DFT results

TaNbAl6 (P4/mmm, #123) (+0.5% biaxial strain parallel to (001)) was studied in WC, where its calculated band gap equals 0.00 eV.
Within HSE06@PBE, In2SeS (R3m, #160) is found to have a calculated band gap of 0.97 eV.
Within WC, In2GaAl2P5 (R3m, #160) is found to have a calculated band gap of 1.15 eV.
Within LDA, Bi2PbSnO6 (P4/mmm) is found to have a calculated band gap of 0.00 eV.
Hf3As4 (I-43d, #220) was studied in PBEsol, where its calculated band gap equals 0.00 eV.
Within HSE06@PBE, Ga4Al2P5As (Cm, #8) (+2% biaxial strain in (001), no Poisson relaxation) is found to have a calculated band gap of 1.97 eV.
Within PBEsol, WTi3CN3 (P3m1, #156) is found to have a calculated band gap of 0.00 eV.
Within RPBE, LiGaAsCl (I2_12_12_1, #24) (+2% biaxial strain parallel to (010)) is found to have a calculated band gap of 1.23 eV.
ZnSe2 (zinc diselenide) (P-3m1, #164) was studied in revPBE+D3(BJ), where its calculated band gap equals 0.00 eV.
Within GW (G0W0@PBE), AlGaO3 (R3c) is found to have a calculated band gap of 6.16 eV. When AlGaO3 (alloy, R-3c) is measured, the band gap is 6.45 eV (film, XPS energy-loss onset).
VW4Si10 (I4/mmm) (+2% biaxial strain in the (100) plane) was studied in PBE, where its calculated band gap equals 0.00 eV.
Within r²SCAN, Al3GaP4 (I422, #97) (under 3 GPa pressure) is found to have a calculated band gap of 0.00 eV.
Zn2STe (P3m1, #156) (shear strain of +3.38% between the [1-100] and [11-20] directions) was studied in MS2, where its calculated band gap equals 0.49 eV. In experiments on unstrained ZnS0.5Te0.5 (alloy), the band gap is 2.36 eV.
W4S7Se (P3m1, #156) (shear strain of +3.6% between the [1-100] and [0001] directions) was studied in PBE0@PBE (remark: doubtful: the k-points may have missed a band edge, or a crossing of bands), where its calculated band gap equals 1.85 eV.
Mo2SSe3 (P3m1, #156) (uniaxial [0001] strain of +3.6%) was studied in HSE06, where its calculated band gap equals 1.21 eV.
Sr3CoIrO6 (R-3c) (+1.5% biaxial strain in the (0001) plane) was studied in PBEsol, where its calculated band gap equals 0.00 eV.